Computed values

According to BEEF-vdW, FeCo2Ga (space group Fm-3m) has a volume of 11.8 Å³ per atom. Measurements on it find a volume of 11.80 Å³/atom (diffraction). According to HISS, NaTiHfTe₄ (space group Cm) (keeping the NaCrHfTe₄ lattice) has a largest spin moment on one atom of 0.976 μB. According to rev-vdW-DF2, NdTe₃ (space group Cmcm) has a density of states within about 0.2 eV of the Fermi level of 0.740 states/eV per atom, a spin polarisation near the Fermi level of 61.99 % and a largest spin moment on one atom of 2.974 μB. According to HSE06 hybrid DFT, Hg₃Mn₃Se₂Te₄ (space group P3m1) has a density of states within about 0.4 eV of the Fermi level of 0.028 states/eV per atom, a spin polarisation near the Fermi level of 68.47 % and a largest spin moment on one atom of 4.526 μB. At the r2SCAN meta-GGA level, Ag3Ge (space group Pm-3m) shows a formation energy of 0.15 eV per atom. According to r²SCAN+D3(BJ), C₁₀H₁₀O₄Te₂ (space group P1̄) has a computed smallest direct gap of 2.968 eV. According to mTASK, CO2 (space group P42/mnm) (at 4 GPa) has a computed smallest direct gap of 9.586 eV. According to HSE06 hybrid DFT, NbZn₂Al (space group P4/mmm) has a formation energy of -0.33 eV per atom. At the N12 level, Zr2IrNi3 (space group R-3m) shows a density of states within about 0.2 eV of the Fermi level of 0.925 states/eV per atom. According to DFT (PBEsol), hexagonal URe₂ (uniaxial strain ∥ [0001]: +3%) has a density of states within about 0.4 eV of the Fermi level of 1.739 states/eV per atom and a uniaxial stress, positive in tension of 5.366 GPa. At the r2SCAN meta-GGA level, Pt5Ni (space group P4/mmm) (spins alternating (001) planes) (remark: doubtful) shows a net magnetic moment of 0.00 μB per atom. At the vdW-DF-cx level, YLu5Ru4Ni2 (space group I4/mmm) (remark: doubtful: it includes the strain energy of another functional's geometry) shows a formation energy of -0.44 eV per atom. According to DFT-LDA, CrNiSi (space group Pnma) (parallel spins) has a largest spin moment on one atom of 1.329 μB. According to r2SCAN meta-GGA, Mn₂Ir₄InAl (space group P4/mmm) (remark: without LO-TO splitting) has a highest zone-center phonon frequency of 332 cm⁻¹. According to DFT (PBEsol), Sr₂Pd₃ZnGe₄ (space group P4̄m2) (ε = +1% along [001], all other strain components zero) has a computed band gap of 0.00 eV. At the CAM-B3LYP level, Ag2HgSiSe4 (space group I-42m) shows a computed band gap of 3.39 eV. According to WC, Li₂CdSiS₂Te₂ (space group C2) (keeping the Li₂ZnSiS₂Te₂ lattice) has a computed band gap of 1.91 eV. At the evGW0@r²SCAN level, Y₆ScInN₈ (space group P2/m) (uniaxial strain ∥ [100]: -0.8%) shows a computed band gap of 1.09 eV. According to vdW-DF-cx, fcc Ar (under an applied pressure of 4.5 GPa) has a volume of 25.9 Å³ per atom. At the r²SCAN+rVV10 level, TeO2Cl2 (space group Fdd2) (remark: doubtful: it includes the strain energy of another functional's geometry) shows a formation energy of -0.48 eV per atom. At the DFT (PBEsol) level, La₂HfRh₄Pb₃ (space group P4̄m2) shows a computed band gap of 0.00 eV. At the DFT (PBEsol) level, V2W4C3N3 (space group P3m1) shows a formation energy of -0.49 eV per atom. According to HISS, Lu₃Sc₃Al₂N (space group Fmm2) has a density of states within about 0.2 eV of the Fermi level of 0.713 states/eV per atom. According to WC, CaMn₂Sb₂ (space group P3̄m1) (remark: not the ground state) has a density of states within about 0.2 eV of the Fermi level of 1.033 states/eV per atom, a spin polarisation near the Fermi level of -33.82 % and a largest spin moment on one atom of 2.839 μB. Experimentally, it has an ordered moment of 3.46 μB (for Mn, neutron diffraction). At the DFT (PBEsol) level, wolframite-type MgWO₄ (space group P2/c) (ε = -1.5% along [010], all other strain components zero) shows a computed band gap of 3.36 eV. Measurements on unstrained MgWO4 (P2/c) find a band gap of 4.95 eV (77 K, excitation threshold of thermally stimulated luminescence). According to LDA (VWN), MnSe (space group P3̄m1) (+2% biaxial strain parallel to (0001), zero out-of-plane strain) has a largest spin moment on one atom of 3.961 μB. According to DFT (PBEsol), Nb₂Rh₂TlSb (space group I4̄2d) (remark: without LO-TO splitting) has a highest zone-center phonon frequency of 239 cm⁻¹. At the HSE06+D3(BJ) level, ZnAs2F12 (space group P-1) shows a computed band gap of 6.85 eV. According to PET-OMAD-S (machine-learned potential), HfVMoGa₄ (space group I4̄m2) has a volume of 15.3 Å³ per atom. At the WC level, RuRhAl₄ (space group Cmmm) (remark: doubtful: it includes the strain energy of another functional's geometry) shows a formation energy of -0.69 eV per atom. At the r2SCAN meta-GGA level, CmPt2 (space group Fd-3m) (at 12 GPa) shows a lowest optical phonon at the zone centre (negative if imaginary) of 46.29 cm⁻¹. According to MGGAC, Mn2Ta5 (space group I4/mmm) has a density of states within about 0.2 eV of the Fermi level of 0.949 states/eV per atom, a spin polarisation near the Fermi level of -9.51 % and a largest spin moment on one atom of 3.556 μB.